KMgScN₂ in P4̄m2, at a pressure of 3 GPa
functional: DFT-PBE
atomic volume: 18.4 Å³ per atom

SrZnAl₂As in P3m1
functional: BLYP
atomic volume: 25.3 Å³ per atom

V₃Mn₃Sn₂ in P6̄m2, (0001) in-plane biaxial strain of +1.6%
functional: DFT-PBEsol
atomic volume: 14.3 Å³ per atom

Pb₂BiNbO₆ in Amm2, (010) in-plane biaxial strain of -3%
functional: MACE-MPA-0 (machine-learned potential)
atomic volume: 17.1 Å³ per atom

Gd2NdAl12 in Immm
functional: PBE+U
atomic volume: 20.4 Å³ per atom

LiIrAl2 in Fm-3m
functional: DFT-PBEsol
atomic volume: 13.5 Å³ per atom
experimental value: volume = 13.54 Å³/atom (diffraction)

Cd5Zn3S7Se in R3m
functional: Stillinger-Weber (force field)
atomic volume: 23.2 Å³ per atom

Zn₃InGaO₆ in R3m
functional: DFT (LDA)
atomic volume: 11.5 Å³ per atom

Al₃Se₂S in Cm
functional: PBE+D3(BJ)
atomic volume: 23.6 Å³ per atom

lead zirconate titanate 50/50 in Pmm2, (010) in-plane biaxial strain of +2.4%
functional: DFT (LDA)
atomic volume: 13.6 Å³ per atom

Sc2NbSbO8 in Cm
functional: DFT-PBEsol
atomic volume: 13.6 Å³ per atom

TiGeO₄ in Cmmm, (001) in-plane biaxial strain of +1.6%
functional: PET-OMat-S+D3(BJ) (machine-learned potential)
atomic volume: 10.3 Å³ per atom